DFT results

| Formula | Symmetry | Method | Result | experiment |
|---|---|---|---|---|
| Y3Ga5O12 garnet | - | r²SCAN | cell parameter a 12.297 Å | a = 12.277 Å (cubic) |
| TmAu3 | Pmmn | r²SCAN | cell parameter a 4.971 Å; cell length b 6.073 Å; c lattice constant 5.080 Å | a = 5.068, b = 6.03, c = 4.93 Å (diffraction, on the paper's own axes) |
| C15 ZrMo2 | - | r²SCAN0 | cell parameter a 7.560 Å | a = 7.61 Å (diffraction) |
| La2MgTiO6 | P21/c | rVV10 | cell parameter a 5.610 Å; cell length b 5.653 Å; c lattice constant 9.716 Å; lattice angle β 125.19 degrees | a = 5.564 Å (powder XRD, on the paper's own axes) |
| Na3Sn2ClF6 | R-3c | SCAN | cell parameter a 5.677 Å; c lattice constant 42.677 Å | a = 5.741, c = 43.503 Å (296 K, X-ray diffraction) |
| antiferroelectric orthorhombic PbHfO3 | - | PBE0 | cell parameter a 5.883 Å; cell length b 11.737 Å; c lattice constant 8.193 Å | a = 5.84, b = 11.706, c = 8.175 Å (powder neutron diffraction, on the paper's own axes) |
| α-Mg3Bi2 | P-3m1 | LDA | cell parameter a 4.604 Å; c lattice constant 7.269 Å | a = 4.666, c = 7.401 Å (D5_2 (La2O3 type)) |
| schreibersite (Fe3P) | - | revTPSS | cell parameter a 8.935 Å; c lattice constant 4.311 Å | a = 9.1, c = 4.45 Å (tetragonal) |
| BaCrO4 | Pnma | HSE06+D3 | cell parameter a 9.000 Å; cell length b 5.503 Å; c lattice constant 7.268 Å | a = 9.103, b = 5.526, c = 7.337 Å (diffraction, on the paper's own axes) |
| NaCeP2Se6 | P21/c | r²SCAN | cell parameter a 12.266 Å; cell length b 7.757 Å; c lattice constant 11.759 Å; lattice angle β 111.67 degrees | - |
| Ba3Tb2P4S16 | Pbcn | r²SCAN+D4 | cell parameter a 19.155 Å; cell length b 10.281 Å; c lattice constant 12.646 Å | a = 19.113, b = 10.261, c = 12.616 Å (293 K, diffraction, on the paper's own axes) |
| O3-LiCoO2 | - | r²SCAN | cell parameter a 2.809 Å; c lattice constant 13.944 Å | a = 2.816, c = 14.053 Å (layered rhombohedral, hexagonal setting, powder XRD) |
| ThOS | P4/nmm | r²SCAN0 | cell parameter a 3.963 Å; c lattice constant 6.753 Å | a = 3.96, c = 6.73 Å (PbFCl type) |
| cubic BaTiO3 | - | optB86b-vdW | cell parameter a 3.993 Å | a = 3.996 Å (cubic perovskite) |
| BaGa2Si2O8 | C2/c | PBE0 | cell parameter a 13.523 Å; cell length b 13.283 Å; c lattice constant 8.757 Å; lattice angle β 100.75 degrees | - |
| CsYHgSe3 | Cmcm | revTPSS | cell parameter a 4.252 Å; cell length b 16.203 Å; c lattice constant 11.015 Å | a = 4.223, b = 15.839, c = 10.997 Å (153 K, diffraction, on the paper's own axes) |
| Rh2Si | Pnma | r²SCAN0 | cell parameter a 5.353 Å; cell length b 3.912 Å; c lattice constant 7.324 Å | a = 5.41, b = 3.93, c = 7.38 Å (X-ray diffraction, on the paper's own axes) |
| spinel CuRh2S4 | - | rVV10 | cell parameter a 9.946 Å | a = 9.72 Å (spinel) |
| B2 ScPt | Pm-3m | r²SCAN+rVV10 | cell parameter a 3.272 Å | a = 3.268 Å |
| huntite-type GdFe3(BO3)4 | - | r²SCAN+D3 | cell parameter a 9.557 Å; c lattice constant 7.555 Å | a = 9.52, c = 7.544 Å (297 K, diffraction) |
| AlB2-type UB2 | - | RPBE | cell parameter a 3.105 Å; c lattice constant 4.032 Å | a = 3.131, c = 3.986 Å (hexagonal, B-poor) |
| cubanite (CuFe2S3) | Pnma | revTPSS | cell parameter a 6.205 Å; cell length b 10.862 Å; c lattice constant 6.320 Å | a = 6.234, b = 11.12, c = 6.468 Å (diffraction, on the paper's own axes) |
| Cs3Nb2AsSe11 | Cc | vdW-DF-cx | cell parameter a 15.079 Å; cell length b 13.718 Å; c lattice constant 10.116 Å; lattice angle β 97.69 degrees | - |
| C14 Laves phase NbFe2 | - | optB86b-vdW | cell parameter a 4.730 Å; c lattice constant 7.799 Å | a = 4.82, c = 7.87 Å (MgZn2 type, inclusions in sintered Nd-Fe-B magnet) |
| geikielite (MgTiO3) | R-3 | HSEsol | cell parameter a 5.012 Å; c lattice constant 13.755 Å | a = 5.054, c = 13.898 Å (ilmenite, ceramic, hexagonal setting, X-ray diffraction) |
| hexagonal GaN | - | r²SCANh | cell parameter a 3.176 Å; c lattice constant 5.168 Å | a = 3.189, c = 5.184 Å (α) |
| pyrochlore Sn2Ta2O7 | - | AM05 | cell parameter a 10.616 Å | a = 10.47 Å (diffraction) |
| rutile SnO2 | P42/mnm | BLYP | cell parameter a 4.880 Å; c lattice constant 3.265 Å | a = 4.735 Å (rutile) |
| rocksalt BaO | - | PBE+D3 | cell parameter a 5.529 Å | a = 5.53 Å (rock salt) |
| FeSi-type RuGe | - | GGA-PBEsol | cell parameter a 4.830 Å | a = 4.847 Å (X-ray diffraction) |
| Tl3TaS4 | I-43m | BLYP | cell parameter a 8.102 Å | a = 7.67 Å (diffraction) |
| SmPO4 | P21/c | GGA-PBEsol | cell parameter a 6.321 Å; cell length b 6.881 Å; c lattice constant 8.013 Å; lattice angle β 125.93 degrees | b = 6.89 Å (powder X-ray diffraction, on the paper's own axes) |